Simulation summary

[DFT (PBEsol)] stannite copper zinc tin sulfide: unit-cell parameter a = 5.383 Å, lattice parameter c = 10.77 Å [experiment: a = 5.434, c = 10.856 Å (single crystal, single-crystal diffraction)]
[DFT (PBEsol)] zirconium disilicide (ZrSi₂), (110)-oriented film, about 7 Å thick, with Ti for the outermost Zr (remark: doubtful): near-Fermi-level density of states (DOS, window half-width ≈ 0.2 eV) = 0.403 states/eV per atom
[DFT (PBE)] paraelectric LiNbO3 (space group R-3c): unit-cell parameter a = 5.221 Å, lattice parameter c = 13.79 Å, density = 4.524 g/cm3, average nearest-neighbour interatomic distance = 1.987 Å, avg. distance from Nb to its 6 NNs = 1.996 Å [experiment: a = 5.138, c = 13.499 Å (diffraction); LiNbO3 (R3c): density = 4.64 g/cm³ (298 K)]
[rev-vdW-DF2] lithium zinc germanide (Li₂ZnGe) (space group F4̄3m, no. 216): near-Fermi-level density of states (DOS, window half-width ≈ 0.4 eV) = 0.064 states/eV per atom
[HSE06@PBE] Cd2HgSTe2 (space group Imm2), (010) surface, 4.5 Å film: electron affinity (EA) = 3.89 eV
[DFT (PBEsol)] cobalt nickel silicide (CoNi₃Si₂) (space group Pmc2₁, no. 26): near-Fermi-level density of states (DOS, window half-width ≈ 0.4 eV) = 0.520 states/eV per atom
[PET-OMat-S+D3(BJ) (machine-learned potential)] thortveitite-type indium germanate, (110) slab, 5.3 Å film: surface energy per unit area = 1.05 J/m²
[PBE+D3(BJ)] WSeTe (space group R3m, no. 160), 2D sheet, 1 layer: energy of cleavage = 0.62 J/m²